HSEsol predicts that the (110) surface of tetragonal CoNiCu3Al5 [No. 99] (slab thickness = 6.2 Å) (remark: doubtful: it includes the strain energy of another functional's geometry) has a specific surface energy of 1.54 J m⁻².
r2SCAN meta-GGA gives Y5Rh2Sn [Fmmm] a density of states within about 0.4 eV of the Fermi energy of 0.878 states/eV per atom.
DFT-LDA predicts that a (010)-oriented film of Cs2HOCl (approximately 9 Å thick, indexed in the ordered unit cell, with K on the outermost Cs sites) has an EA of 1.86 eV.
MS-B86bl predicts that the (001) surface of orthorhombic SnGe2 [No. 63] (H-terminated 10.3 Å slab) has a work function Φ of 3.86 eV.
HSE06 hybrid DFT predicts that In incorporated on the Al sublattice (12-fold site) in tetragonal CoAg2Al2 [No. 107] (sublattice concentration 1/10) has a density of states within about 0.4 eV of the Fermi energy of 0.229 states/eV per atom, a spin polarization around the Fermi energy of -19.13 %, a total magnetic moment per cell of 7.687 μ_B and a largest local magnetic moment (spin contribution) of 1.686 μ_B.
HSE06 hybrid DFT predicts that the (110) surface of cubic CaZnSn [No. 216] (slab thickness = 9.3 Å) has a calculated minimum direct band gap of 0.517 eV.
In the lab, BaZrN2 (P4/nmm) shows a smallest direct gap of 1.99 eV (298 K, diffuse reflectance). GGA-PBEsol gives BaZrN2 [P4/nmm] a calculated minimum direct band gap of 0.937 eV.
HSE06 hybrid DFT gives CsCaSbCl6 [P312] a lattice constant a of 7.118 Å, a unit-cell parameter c of 7.679 Å, a density of 2.501 g cm⁻³, a mean NN distance of 2.773 Å and a shortest interatomic distance of 2.666 Å.
r2SCAN meta-GGA gives the (110) surface of tetragonal Zr2TiCu [No. 123] (slab thickness = 4.3 Å) a specific surface energy of 1.58 J m⁻².
GGA-PBEsol predicts that VCr2Pt8 [Immm] has a density of states within about 0.4 eV of the Fermi energy of 0.836 states/eV per atom, a spin polarization around the Fermi energy of 29.58 %, a GH of 97.37 GPa, a VRH Young's modulus of 254.6 GPa, a largest local magnetic moment (spin contribution) of 2.289 μ_B and a Poisson's ratio (Voigt–Reuss–Hill average) of 0.307.
r2SCAN meta-GGA gives the (101) surface of tetragonal TiRu5Si4 [No. 123] (slab thickness = 5.8 Å) a calculated energy gap of 0.00 eV.
r2SCAN meta-GGA predicts that a (110)-oriented film of Ta5Nb4Pt (slab thickness ca. 9 Å, Miller indices {110} in the underlying cubic lattice, Zr substitution at the outermost Nb positions) has a density of states within about 0.2 eV of the Fermi energy of 1.175 states/eV per atom.
GGA-PBEsol gives a (101) film of V8Pt (about 11 Å thick ({310} on the underlying cubic axes), with Ta for the outermost V) a density of states within about 0.2 eV of the Fermi energy of 0.999 states/eV per atom.
MS2 gives Ag3Pd3Cd2 [Fmmm] a density of states within about 0.4 eV of the Fermi energy of 0.260 states/eV per atom.
DFT-LDA predicts that Sn substituting for Ta in Zn3Ta2O8 [C2/c] (1 in 4) has a total magnetic moment per cell of 0.986 μ_B and a largest local magnetic moment (spin contribution) of 0.261 μ_B.
HISS gives the (100) surface of monoclinic Y2Sc2AlN5 [No. 12] (slab thickness = 14.1 Å) a calculated minimum direct band gap of 0.652 eV.
AM05 gives V-phase Sc2AlSi2 a density of states within about 0.4 eV of the Fermi energy of 0.383 states/eV per atom.
r2SCAN meta-GGA predicts that the (10-11) surface of rhombohedral Ru3Co2Ni2 [No. 166] (slab thickness = 8.9 Å) has a specific surface energy of 2.45 J m⁻².
DFT-LDA gives rhombohedral Ca3GeN3 [No. 148] a volume per atom of 15.4 Å^3/atom.
GGA-PBEsol predicts that the (100) surface of Cd2HgS2Te [I-4m2] (4.3 Å film) has an IP of 5.31 eV.
In experiments on SnS2 (P-3m1), the band gap is 2.1 eV (n-type). HSE06 hybrid DFT predicts that Sb substituting for Sn in SnS2 [I-42d] (1 in 10) has a calculated widest band gap in the vicinity of the Fermi level of 1.389 eV, a calculated HOMO-LUMO gap of 0.940 eV, a total magnetic moment per cell of 1 μ_B and a largest local magnetic moment (spin contribution) of 0.138 μ_B.
r2SCAN meta-GGA predicts that Te incorporated on the As sublattice (site 2 of 2) in rhombohedral Ga7P3As4 [No. 146] (sublattice concentration 1/8) has a lattice constant a of 10.53 Å, a unit-cell parameter c of 9.737 Å, a doped-site bond distance d_avg, averaged over the 4 nearest neighbours of 2.689 Å and a per-atom volume change ΔV/V0 of 3.026 %.
HSE06 hybrid DFT gives a neutral N vacancy in trigonal Hf6NS [No. 163] (32 atoms/cell) a density of states within about 0.4 eV of the Fermi energy of 0.370 states/eV per atom.
HSE06 hybrid DFT gives monoclinic Ge11Si [No. 5] a calculated widest band gap in the vicinity of the Fermi level of 0.825 eV and a calculated HOMO-LUMO gap of 0.825 eV.
r2SCAN meta-GGA gives triclinic Mn2CuAs2O8 [No. 2] a lattice constant a of 5.092 Å, a b-axis length of 5.448 Å and a unit-cell parameter c of 6.802 Å.
r2SCAN meta-GGA predicts that a (11-20)-oriented film of Ag5Al (slab thickness ca. 9 Å, Miller indices {110} in the underlying cubic lattice, Au substitution at the outermost Ag positions) (remark: doubtful) has a density of states within about 0.2 eV of the Fermi energy of 0.340 states/eV per atom.
r2SCAN+SOC predicts that rhombohedral LaPd2Ga [No. 166] has a density of states within about 0.4 eV of the Fermi energy of 0.531 states/eV per atom.
GGA-PBEsol predicts that a neutral Te vacancy in monoclinic Y4GaTeSe2 [No. 10] (32-atom supercell, referenced to the pure elements) has a defect formation enthalpy ΔHf of 3.35 eV.
GGA-PBEsol predicts that Pb incorporated on the Ir sublattice in tetragonal LaIr2B2N [No. 139] (sublattice concentration 1/10) has a density of states within about 0.4 eV of the Fermi energy of 0.312 states/eV per atom.
r2SCAN meta-GGA gives the (11-20) surface of trigonal TlCdCrCl6 [No. 149] (slab thickness = 6.5 Å) an EA of 5.52 eV.
Experimentally, undoped AgCd2GaSe4 (Pmn21) has a band gap of 1.7 eV (293 K, optical absorption edge). r2SCAN meta-GGA predicts that Al incorporated on the Ga sublattice in tetragonal AgCd2GaSe4 [No. 121] (sublattice concentration 1/5) has a calculated widest band gap in the vicinity of the Fermi level of 0.963 eV and a calculated HOMO-LUMO gap of 0.963 eV.
Experiment gives MgSe (zinc blende, F-43m) a band gap of 4.05 eV (300 K). mBJ gives rock salt MgSe [No. 225] a calculated widest band gap in the vicinity of the Fermi level of 2.780 eV and a calculated HOMO-LUMO gap of 2.780 eV.